Computed values

* ordered In1.5Ga0.5O3 (No. 148): r2SCAN (remark: without LO-TO splitting) highest zone-center phonon frequency 671 cm⁻¹
* ZnMoO4 (zinc molybdenum oxide) (No. 2), (010) slab: r2SCAN surface energy 0.4 J/m²
* SrC4O4 (strontium squarate) (No. 140), (100) slab: r²SCAN+rVV10 ionization potential 5.7 eV
* InV2O5 (No. 63): r2SCAN free path beyond which half of the heat is carried at 300 K by the Boltzmann equation in r2SCAN 24.2 nm, share of the heat-carrying phonons' scattering that is by four-phonon collisions at 300 K by the Boltzmann equation in r2SCAN 9.7 %
* Zn3Al2Te6 (No. 5), (20-1) slab: r²SCAN+rVV10 surface energy 0.4 J/m²
* alpha-Zn2V2O7 (C2/c): r2SCAN electronic permittivity 4.15, lowest optical vibration at Γ 73 cm⁻¹, highest vibration at Γ, with the longitudinal shift 997 cm⁻¹
* Al2Se (No. 164): r²SCAN+rVV10 density 3.82 g/cm³, energy above competing phases 376 meV/atom, cohesive energy 3.57 eV/atom, states at Fermi level 0.31 per eV per atom
* Hg2CdTe3 (Cc), (101) surface: r²SCAN+rVV10 surface energy 0.3 J/m²
* AgSnON (No. 26): HSE06 calculated least direct gap 2.12 eV, density 5.73 g/cm³, energy above competing phases 436 meV/atom
* AlSiO3 (P-31m): r2SCAN electronic permittivity by r2SCAN 2.95
* Ba4Nb2WO12 (No. 160): r²SCAN with the gap of HSE06, with independent particles film's extinction coefficient k at 532 nm 0.00, film's refractive index n at 532 nm 2.21
* L12 scandium trialuminide: r2SCAN root-mean-square Fermi velocity 8.86 10⁵ m/s
* La2MoO6 (No. 142), (102) slab: r2SCAN surface energy 0.8 J/m²
* In3GeO6 (No. 36): r2SCAN formation energy -1.7 eV per atom
* V3CP (No. 63): r2SCAN phonon-limited resistivity at 300 K along the best direction in r2SCAN 35.17 μΩ cm
* Sr3Al2O6 (tristrontium aluminate) (No. 139), (001) slab: r²SCAN+rVV10 ionization potential 3.7 eV
* Sr4SnN4 (No. 2): perturbation theory (r²SCAN+U) electronic permittivity, as AMSET was given it 6.0
* ZnGaAlO4 (No. 74): phonons at Γ and the response to a field (r²SCAN) static permittivity, as AMSET was given it 9.6, polar phonon's effective energy 83 meV
* BaGa4O7 (No. 15): r2SCAN lattice thermal conductivity in its best direction at 300 K by the Boltzmann equation in r2SCAN 6.18 W/(m K)
* CuBe2GaSe4 (No. 121): DD-r²SCANH with spin-orbit coupling calculated band gap 2.9 eV
* BaZnOS (barium zinc oxysulfide) (No. 63): HSE06 calculated least direct gap 3.65 eV, calculated band gap with spin-orbit coupling 3.40 eV, density 5.31 g/cm³, energy above competing phases 2 meV/atom [observed: band gap = 3.9 eV (powder, diffuse reflectance)]
* Sc5SbTe4 (I4/m): r²SCAN+rVV10 volume 25 Å³ per atom
* AlGeSe (R-3m): HSE06 calculated band gap 1.4 eV
* HfTa3C2 (P-3m1), spin-orbit: if heavy: the bands' velocities (r²SCAN, with PBEsol's spin-orbit correction) plasma energy in r2SCAN 3.50 eV